| crystal | symmetry | system | theory | remark | highest optical phonon frequency at Γ [cm^-1] | experiment |
|---|---|---|---|---|---|---|
| ordered AgIn₀.₅Ga₀.₅Se₂ | I4̄, no. 82 | - | r2SCAN | without LO-TO splitting | 236 | - |
| Zr2Ta2Au | I4/mmm | - | PET-OMAD-S (machine-learned potential) | without LO-TO splitting | 196 | - |
| lithium lanthanum aluminum oxide (Li₂LaAlO₄) | I4̄2m, no. 121 | - | PBEsol | without LO-TO splitting | 679 | - |
| TiPt₂S₂Se₄ | C2/m, no. 12 | same cell size and shape as HfPt₂S₂Se₄ | rVV10 | without LO-TO splitting | 282 | - |
| CaMgSbCl | R-3m | on the lattice of CaMgAsCl | rVV10 | without LO-TO splitting | 287 | - |
| calcium zinc oxide (Ca₃ZnO₄) | Pm, no. 6 | - | MACE-MPA-0 (machine-learned potential) | without LO-TO splitting | 460 | - |
| intermetallic Hf₂Ti₂Ru | R3̄m, no. 166 | - | WC | without LO-TO splitting | 242 | - |
| L12 TiIr₃ | - | +1% isotropic strain within the (001) plane | HSE06 | without LO-TO splitting | 203 | - |
| VTaCSe₂ | P3m1, no. 156 | -0.75% isotropic strain within the (112̄0) plane | rVV10 | without LO-TO splitting | 569 | - |
| tetragonal PtS | - | under uniaxial strain of -0.5% in the [100] direction | WC | without LO-TO splitting | 473 | - |
| lanthanum iridium carbide (LaIrC₂) | Cmcm, no. 63 | - | PET-OMat-S (machine-learned potential) | without LO-TO splitting | 1268 | - |
| CdI2-type SiS₂ | - | - | PBEsol+D3(BJ) | without LO-TO splitting | 586 | SiS2 (bulk chain structure of edge-sharing tetrahedra, Ibam): highest zone-centre phonon = 630 cm⁻¹ (Raman) |